{"compound": "BaZn2V2O8", "space_group": "P-3", "method": "r²SCAN, of the electrons alone, at long wavelengths", "refractive index n": 1.794, "n_max − n_min": 0.033}
{"compound": "post-perovskite CaSnO3", "method": "DD-r²SCANH with spin-orbit coupling", "Eg^dir − Eg (DD-r2SCANH) [eV]": 0.00}
{"compound": "KBa2Ge2Cl", "space_group": "Cmmm", "method": "phonons alone in PBEsol, at 300 K", "electron mean free path at 300 K [nm]": 11.8}
{"compound": "LuInGa2", "space_group": "P4/mmm", "method": "DFT-PBE", "total magnetic moment per atom [Bohr magnetons per atom]": 0.00}
{"compound": "NaCd4P3", "space_group": "R-3m", "system": "temperature: 300", "method": "self-consistent phonons (a learned potential corrected by PBEsol, on DFT's structure as the potential relaxed it when warm)", "static frequency of the softest superlattice mode at 300 K from SCPH using an interatomic potential corrected to PBEsol [cm-1]": -15, "static SCPH frequency of the lowest cell-doubling mode at 300 K with a PBEsol-corrected potential [cm-1]": 13, "static frequency of the lowest zone-centre optic mode at 300 K from SCPH using a potential corrected to PBEsol [cm-1]": 41, "anharmonicity metric σA (SCPH, T = 300 K, relaxed with an MLFF corrected to the PBEsol level)": 0.37, "volume per atom at 300 K (SCPH, PBEsol-corrected ML potential) [A^3/atom]": 22.53, "dynamical stabilization temperature (SCPH, PBEsol-corrected potential) [K]": 1180}
{"compound": "LiRh6SiP3", "space_group": "P-6m2", "method": "linear response in PBEsol", "λe-ph": 0.43}
{"compound": "monoclinic SrAl2O4", "method": "DFT (r2SCAN)", "DOS effective mass of electrons mde [m_0]": 0.44, "lightest principal electron mass [m_0]": 0.43, "electron effective mass in the heaviest direction [m_0]": 0.46, "vertical energy gap from the conduction band edge to the next band up [eV]": 2.15, "m*_DOS,h [m_0]": 5.68, "smallest principal effective mass of holes [m_0]": 4.73}
{"compound": "CdAlCl4", "space_group": "P-1", "method": "the Bethe-Salpeter equation (on r²SCAN's bands)", "total oscillator strength of the lowest bright exciton [per nm³]": 2.39, "energy of the lowest singlet exciton relative to the lowest triplet [meV]": 1229.4, "oscillator strength f of the lowest-energy bright exciton, maximized over light polarization [per nm³]": 7.2, "BSE-calculated electron–hole binding energy of the lowest-lying spin-singlet exciton [eV]": 1.022, "splitting between the lowest singlet and the lowest bright exciton [meV]": 0.000, "energy of the first non-dark singlet exciton relative to the lowest singlet [meV]": 0.000}
{"compound": "HgUO3", "space_group": "Pm-3m", "method": "r²SCAN+D4", "ΔHf [eV per atom]": -2.43}
{"compound": "Ba3SrAs2", "space_group": "P-3m1", "method": "DFT (r2SCAN)", "ΔHf [eV per atom]": -1.08}
{"compound": "RbAgCdS2", "space_group": "P21/c", "system": "temperature: 300", "method": "Boltzmann equation in PET-MAD, on a structure that the potential relaxed and DFT didn't", "orientationally averaged κph at T = 300 K from the BTE with MLIP force constants [W m⁻¹ K⁻¹]": 0.46, "lattice thermal conductivity (LTC) along the highest-LTC direction, MLFF-based BTE, 300 K [W m⁻¹ K⁻¹]": 0.51, "smallest principal value of the MLIP-based BTE lattice thermal conductivity tensor at 300 K [W m⁻¹ K⁻¹]": 0.41, "max-to-min anisotropy ratio of the phonon thermal conductivity at 300 K from BTE calculations with a machine-learned force field": 1.26, "orientation-averaged phonon thermal conductivity at 300 K excluding phonon-isotope scattering (BTE with MLIP force constants) [W m⁻¹ K⁻¹]": 0.46, "mean relative phonon linewidth at 300 K (BTE, machine-learning potential) [%]": 7.0}
{"compound": "Sr2PtGaGe2", "space_group": "P-6m2", "method": "DFT-PBEsol", "smallest principal plasma frequency [eV]": 0.74, "maximum plasma frequency over all directions [eV]": 4.18, "r.m.s. velocity on the Fermi surface [10⁵ m/s]": 6.42, "ρ × λ [10⁻¹⁶ Ω m²]": 31.7, "ρ × λ (best axis) [10⁻¹⁶ Ω m²]": 22.4, "ρλ along the worst axis [10⁻¹⁶ Ω m²]": 187.5}
{"compound": "BaMg2BiSb", "space_group": "Cmcm", "method": "DFT (r2SCAN)", "crystallographic density Dx [g cm⁻³]": 5.40, "energy relative to competing phases [meV per atom]": 38, "cohesive energy Ec [eV per atom]": 2.90}
{"compound": "BaPtZn2", "space_group": "Cmcm", "method": "DFT (r2SCAN)", "computed band gap Eg [eV]": 0.00}
{"compound": "BaPtBi", "space_group": "P-6m2", "system": "wavelength: 633, thickness: 10", "method": "DFT-PBEsol", "volume-normalized absorption cross-section of a small spherical particle in water, averaged over λ = 700–1350 nm [μm² per μm³]": 3.7, "average interband ε2 from 800 to 2500 nm": 13.8}
{"compound": "3R β-CuSCN", "method": "r²SCAN+D4", "volume per atom [A^3/atom]": 16.7, "observed": "CuSCN (Pbca): volume = 16.53 Å³/atom (diffraction)"}